Simulation summary

With DFT (r2SCAN), we obtain for Co<sub>2</sub>Pd<sub>2</sub>Ni<sub>5</sub> [C2/m] a bulk modulus of 207 GPa.
As measured, GeBi2Te4 (R-3m) has a volume of 29.61 Å³/atom (diffraction). With DFT (r2SCAN), we obtain for GeBi<sub>2</sub>Te<sub>4</sub> [I-4m2] a volume of 33.6 Å³ per atom.